{"compound": "AlB2-type zirconium diboride", "method": "SCAN", "average volume per atom [Å³ per atom]": 10.2, "observed": "volume = 10.18 Å³/atom (diffraction)"}
{"compound": "RbLiZn3O4", "space_group": "Cm, No. 8", "method": "SevenNet-l3i5+D3(BJ) (machine-learned potential)", "incompressibility [GPa]": 85}
{"compound": "TaAl3", "space_group": "Pm-3m", "method": "DFT (r2SCAN)", "remark": "without LO-TO splitting", "highest Γ-point phonon frequency [cm⁻¹]": 346}
{"compound": "NbIr", "space_group": "P4/mmm, No. 123", "method": "hybrid DFT (HSE06)", "frequency of the lowest Γ-point optical mode (negative values denote imaginary frequencies) [cm⁻¹]": 149.8}